## silver diphosphide (AgP₂) (P2₁/c, monoclinic)
HSE06 hybrid DFT results
theoretical smallest valence-to-conduction band separation at the same k-point: 1.36 eV
D_calc: 4.94 g/cm³
signed distance to the hull of all other phases (positive above): 0 meV atom⁻¹
expt.: density 5.01 g/cm³

## AlN (Fm-3m)
HSE06 hybrid DFT results
theoretical smallest valence-to-conduction band separation at the same k-point: 7.35 eV
D_calc: 4.16 g/cm³
signed distance to the hull of all other phases (positive above): 145 meV atom⁻¹
expt.: AlN (F-43m): smallest direct gap 5.93 eV (film, spectroscopic ellipsometry); AlN (wurtzite, P63mc): density 3.25 g/cm³ (300 K)

## LiVO₂ (P6̄m2, hexagonal), non-spin-polarized
r2SCAN meta-GGA results
theoretical smallest valence-to-conduction band separation at the same k-point: 1.42 eV

## lithium iodide (LiI) (Pnma, orthorhombic)
DFT (PBE) results
theoretical smallest valence-to-conduction band separation at the same k-point: 4.32 eV
expt.: LiI (rock salt, Fm-3m): band gap 6.1 eV (mostly low-temperature values)

## LiGaSn2 (C2221), no spin
r2SCAN meta-GGA results
theoretical smallest valence-to-conduction band separation at the same k-point: 0.82 eV

## BaSiB2Te6 (P1)
HSEsol results
theoretical smallest valence-to-conduction band separation at the same k-point: 2.05 eV
D_calc: 5.64 g/cm³

## Ba₂SnOS₃ (P2₁/m, monoclinic)
HSE06 hybrid DFT results
theoretical smallest valence-to-conduction band separation at the same k-point: 3.60 eV

## AuInCl₄ (P2₁/c, monoclinic)
HSE06 hybrid DFT results
theoretical smallest valence-to-conduction band separation at the same k-point: 3.07 eV

## BiZnO₂Cl (P4mm, tetragonal)
HSE06+D3 results
theoretical smallest valence-to-conduction band separation at the same k-point: 4.23 eV
theoretical band gap in the presence of spin-orbit coupling: 3.15 eV
D_calc: 6.55 g/cm³
signed distance to the hull of all other phases (positive above): 45 meV atom⁻¹

## MnPd₂O₆ (Pm, monoclinic)
r2SCAN+U results
theoretical smallest valence-to-conduction band separation at the same k-point: 0.94 eV

## CuNbS3 (Pnma)
HSE06 hybrid DFT results
theoretical smallest valence-to-conduction band separation at the same k-point: 0.93 eV

## bismuth trichloride (BiCl₃) (Cmc2₁, orthorhombic)
HSE06 hybrid DFT results
theoretical smallest valence-to-conduction band separation at the same k-point: 4.10 eV